With LDA, we obtain for a two-dimensional crystal of LiPO2H2 in C2/m, #12 (2 layers) an ionization energy of 6.3 eV.

Calculations on the Mg2SnSiN4(100) surface in I-4, #82 (11.8 Å film) with PBE+D3 yield an ionization energy of 5.0 eV.

With r²SCAN, we obtain for the t-hafnium oxide(100) surface (8.9 Å film) an ionization energy of 5.3 eV.

With HSE06@PBE, we obtain for a (110) surface slab of indium arsenide (about 9 Å thick, with N for the outermost As) an ionization energy of 5.2 eV.

With HSE06@PBE, we obtain for the gallium arsenide(110) surface (10.2 Å film) an ionization energy of 5.3 eV. In experiments on the (110) surface of GaAs (F-43m), the ionisation energy is 5.47 eV (single crystal, (110) face, cleaved surface, photoelectric yield spectra).

With PBEsol, we obtain for the Si2CGe(010) surface in Cm, #8 (8.5 Å film) an ionization energy of 4.9 eV.

With optB88-vdW, we obtain for the ordered Zr0.5Ti0.5O2(100) surface in Pmn21, #31 (5.8 Å film) an ionization energy of 7.7 eV.

With PBE, we obtain for a two-dimensional crystal of BiSb5Se3Te6 in Cm, #8 (2 layers) (remark: doubtful) an ionization energy of 4.9 eV.

With PBEsol, we obtain for the (11-20) surface of GaAl3As3Bi in R3m (8.3 Å film) an ionization energy of 4.9 eV.

Calculations on a two-dimensional crystal of Ge6Te5S with LDA yield an ionization energy of 4.3 eV.

Calculations on the Ba2ZrS4(100) surface in I4/mmm, #139 (4.9 Å film) with HSE06@PBE yield an ionization energy of 5.4 eV.

Calculations on a two-dimensional crystal of Ga6Te3Se2S with PBE+D4 (remark: doubtful) yield an ionization energy of 5.6 eV.

With HSE06@PBE, we obtain for a two-dimensional crystal of BiSbSeTe2 in Pm, #6 (1 layer) (remark: doubtful) an ionization energy of 5.8 eV.

Calculations on the chalcopyrite-type zinc tin phosphide(110) surface (7.9 Å film) with HSE06@PBE yield an ionization energy of 5.6 eV. In experiments on ZnSnP2 (I-42d), the ionisation energy is 5.2 eV.

Calculations on a (010) surface slab of YScInN3 (about 7 Å thick (on the ordered crystal's own axes)) with vdW-DF-C09 yield an ionization energy of 3.9 eV.

With PBE, we obtain for the (010) surface of HfTiO4 in P21212 (10.1 Å film) an ionization energy of 6.7 eV.

With vdW-DF2, we obtain for the magnesium tin nitride(11-20) surface in P3m1, #156 (8.6 Å film) an ionization energy of 5.3 eV.

Calculations on the CdHg4Se4Te(010) surface in Imm2, #44 (4.5 Å film) with PBE yield an ionization energy of 5.3 eV.

With PBEsol, we obtain for the rutile germanium dioxide(100) surface (4.4 Å film) an ionization energy of 8.6 eV.

With PBEsol, we obtain for the AgTlTe(010) surface in Pnma, #62 (4.8 Å film) an ionization energy of 4.0 eV.

Calculations on a two-dimensional crystal of ordered GeS0.5Se0.5 in P21/m, #11 (2 layers) with LAK yield an ionization energy of 5.0 eV. Measurements on GeS0.5Se0.5 (alloy, Pnma) find an ionisation energy of 5.6 eV (XPS).

Calculations on the GeSi2(11-20) surface in P3m1, #156 (7.8 Å film, hydrogen-capped) with HSE06@PBE yield an ionization energy of 5.0 eV.

Calculations on the (10-10) surface of wurtzite CdSe in P63mc (14.9 Å film) with PBEsol yield an ionization energy of 5.7 eV. Experimentally, CdSe (P63mc) has an ionisation energy of 6.65 eV.

With LDA, we obtain for a neutral Mo-on-W antisite in a sheet of WMo2S6 (36-atom cell) an ionization energy of 6.2 eV.